First-principles data

CaH₂O₂, 2D slab
functional: DFT-PBEsol
calculated direct band gap: 3.705 eV

D022 NbAl₃, at 3 GPa
functional: DFT-r2SCAN
near-Fermi-level density of states (DOS, window half-width ≈ 0.2 eV): 0.112 states/eV per atom

NiCuAl₅ (No. 8)
functional: LAK
near-Fermi-level density of states (DOS, window half-width ≈ 0.2 eV): 0.315 states/eV per atom

CoPt₂Al (No. 156), at 10 GPa
functional: RPBE
near-Fermi-level density of states (DOS, window half-width ≈ 0.2 eV): 0.962 states/eV per atom
Fermi velocity averaged over the Fermi surface: 3.093 10⁵ m/s
spin polarisation near the Fermi level: -39.48 %
maximum spin magnetic moment on a single atom: 1.176 μ_B

YLuP₄C₄ (No. 83)
functional: DFT-r2SCAN
E_form: 0.28 eV/atom

Cs₂Zn₂Cl₃Br₃ (No. 187), (10-10) biaxial strain, ε = +2.4%
functional: PET-OMat-S (machine-learned potential)
strain energy: 3.462 meV/atom
mean in-plane normal stress in the tension-positive convention: 0.693 GPa

ZrZn₂Ge (No. 123)
functional: DFT-r2SCAN
calculated E_gap: 0.00 eV

BaPbSn₂O₆ (No. 123)
functional: DFT-r2SCAN
conduction-band effective mass: 0.23 mₑ

bulk Janus 3R-MoSSe, under biaxial strain of -3% in the (0001) plane, other dimensions fixed
functional: PBE+D3(BJ)
mean nearest-neighbour (NN) spacing: 2.423 Å
minimum first-shell distance around Mo: 2.381 Å
maximum distance from Mo to its first-shell neighbors: 2.507 Å

Ta2O5 (Pmm2)
functional: PET-OMat-S+D3(BJ) (machine-learned potential)
V/N: 12.6 Å³/atom
measured: Ta2O5 (Pmmm): volume = 12.73 Å³/atom (diffraction)

AuCu3-type LaPd₃
functional: DFT-PBEsol
lowest zone-center optical phonon frequency (negative if imaginary): 100.7 1/cm

WMo6CrN8 (Pm), -1% biaxial strain in the (001) plane
functional: DFT (LDA)
near-Fermi-level density of states (DOS, window half-width ≈ 0.4 eV): 0.447 states/eV per atom
strain energy: 4.879 meV/atom
mean in-plane normal stress in the tension-positive convention: -8.097 GPa

TaNbVN₃ (No. 156), [1-100] axis strained uniaxially by +2%
functional: DFT-PBEsol
near-Fermi-level density of states (DOS, window half-width ≈ 0.2 eV): 0.123 states/eV per atom

Pb₂CGe (No. 160)
functional: r²SCAN+D3(BJ)
near-Fermi-level density of states (DOS, window half-width ≈ 0.2 eV): 0.219 states/eV per atom

LiAuTaCl₆ (No. 146), [1-100] axis strained uniaxially by -3%
functional: rev-vdW-DF2
V/N: 22.9 Å³/atom

LaPbP (P-6m2)
functional: DFT-PBEsol
calculated E_gap: 0.00 eV

SiSeBr2 (C2/m)
functional: DFT (LDA)
V/N: 24.9 Å³/atom

cubic perovskite LiTaO₃
functional: DFT-PBE
remark: doubtful
conduction-band effective mass: 0.42 mₑ

trigonal Te
functional: DFT-PBE
unit-cell parameter a: 4.489 Å
unit-cell edge length c: 5.949 Å
ρ_calc: 6.122 g/cc
measured: a = 4.45, c = 5.91 Å (hexagonal (trigonal symmetry)), density = 6.24 g/cm³ (hexagonal-rhombohedral, 293 K)

CrFeO3 (R32)
functional: revPBE
calculated direct band gap: 0.550 eV
measured: CrFeO3 (alloy, R-3c): band gap = 1.67 eV (diffuse reflectance at room temperature)

Zn7HgSe6Te2 (Amm2)
functional: PBE+D3
remark: doubtful: the cell isn't fully relaxed
orientationally averaged effective hole mass (harmonic average): 0.173 mₑ

Ti₃Ta₃Al₂C₄ (No. 164)
functional: PET-MAD-S 1.6 (machine-learned potential)
bulk modulus B: 160 GPa

SnSi₂ (No. 191)
functional: GFN1-xTB (tight binding)
remark: doubtful: it relaxed to a cell whose proportions differ from the given one's by over 8%
V/N: 17.1 Å³/atom

WMo3Te8 (Pm)
functional: r²SCAN+D3(BJ)
near-Fermi-level density of states (DOS, window half-width ≈ 0.4 eV): 0.277 states/eV per atom

Ag₃AsS₃ (No. 15), [001] axis strained uniaxially by -1%
functional: DFT-r2SCAN
conduction-band effective mass: 0.97 mₑ

MnFeAs (No. 129)
functional: DFT-PBEsol
near-Fermi-level density of states (DOS, window half-width ≈ 0.4 eV): 0.784 states/eV per atom
maximum spin magnetic moment on a single atom: 3.024 μ_B
measured: ordered moment = 3.6 μB (Cu2Sb type, for Mn, M(II) site, mainly Mn)

InAlP2 (P-4m2)
functional: DFT-r2SCAN
orientationally averaged effective hole mass (harmonic average): 0.290 mₑ

Si4CSn3 (Pm), at 0.5 GPa
functional: DFT-PBEsol
remark: doubtful: the k-mesh, or the interpolation on it, may be too coarse
near-Fermi-level density of states (DOS, window half-width ≈ 0.2 eV): 0.201 states/eV per atom

SiGe (No. 166), under biaxial strain of +3% in the (10-10) plane, other dimensions fixed
functional: DFT-PBE
strain energy: 21.75 meV/atom
mean in-plane normal stress in the tension-positive convention: 4.899 GPa

TaWMoNi (No. 216)
functional: DFT-PBE
calculated E_gap: 0.00 eV

SnHfGe₂ (No. 160)
functional: DFT-PBE
remark: without LO-TO splitting
ω_max(Γ): 210 1/cm

BiInSb2Te6 (R3m), at 0.5 GPa
functional: PBE+D3(BJ)
(V − V_0)/V_0: -1.255 %